DFT results

crystal	symmetry	system	method	result	lab value
YLuInO₂	I4mm	-	PBEsol	density of states within about 0.2 eV of the Fermi level 0.512 states/eV per atom; shear modulus (Hill average) 33.14 GPa; Young's modulus (Hill average) 83.92 GPa; elastic constant C11 127.2 GPa; elastic constant C12 57.86 GPa; elastic constant C13 34.55 GPa	-
SrNiRuGe2	I-4m2	-	r²SCAN+rVV10	formation energy -0.55 eV/atom	-
Cd₂HgS₂Te	I4̄m2	-	SevenNet-l3i5 (machine-learned potential)	bulk modulus 44 GPa	-
beta-Ga₂O₃	C2/m	+1.5% biaxial strain in the (010) plane	HSE06	computed smallest direct gap 3.972 eV	unstrained Ga2O3 (β, C2/m): smallest direct gap = 4.9 eV (ARPES)
MgSO₄	I4̄	-	HSE06	volume 17.6 Å³/atom	MgSO4 (Pnma): volume = 11.35 Å³/atom (293 K, diffraction)
In3AlP3Sb	R3m	-	vdW-DF2	lowest optical phonon at the zone centre (negative if imaginary) 33.11 cm⁻¹	-
HgPbO₃	R3c	-	MACE-MPA-0 (machine-learned potential)	formation energy -0.75 eV/atom	-
WZrS₂Se₂	P3m1	+1.6% biaxial strain in the (0001) plane, other dimensions held	BEEF-vdW	density of states within about 0.2 eV of the Fermi level 0.312 states/eV per atom; energy relative to the unstrained cell 6.496 meV/atom; mean in-plane stress, positive in tension 2.786 GPa	-
Al₅AsSb₄	I4̄	at 1 GPa	r2SCAN	lattice constant a 9.558 Å; lattice constant c 6.048 Å; density 4.189 g/cm³; mean distance to the nearest neighbour 2.562 Å; shortest distance from Sb to its first shell of neighbours 2.651 Å; longest distance from Sb to its first shell of neighbours 2.663 Å	-
ZrV₂CuN	P4/mmm	-	PET-OMAD-S (machine-learned potential)	elastic constant C44 43.59 GPa; Poisson's ratio (Hill average) 0.337; longitudinal speed of sound in a polycrystal 6.377 km/s; transverse speed of sound in a polycrystal 3.163 km/s; elastic Debye temperature 448.3 K	-
NiAl4Ge	P4/mmm	-	HSE06	volume 16.7 Å³/atom	-
Hf2Ru	I4/mmm	on the lattice of Ti2Ru	vdW-DF3-opt1	density of states within about 0.2 eV of the Fermi level 0.711 states/eV per atom; mean Fermi velocity 4.734 10⁵ m/s	-